Computed values

crystal	space group	case	experiment	theory	result
SnGeO$_{2}$	Pc	(010) biaxial strain, ε$_{∥}$ = +1%, ε$_{⊥}$ = 0	-	DD-RSH-CAM	computed bandgap 2.72 eV
Ti$_{6}$O	P$\bar{3}$1m	-	volume = 15.43 Å³/atom (diffraction)	DFT-r2SCAN	cell volume per atom 15.2 Å³ per atom